rocksalt lithium bromide
functional: PBE0@PBE
theoretical band gap: 7.06 eV
measured: optical gap 7.2 eV (lowest absorption peak)

SiS2 (silicon(IV) sulfide) (P3_221, no. 154)
functional: PBEsol
electron effective mass m*: 0.52 m0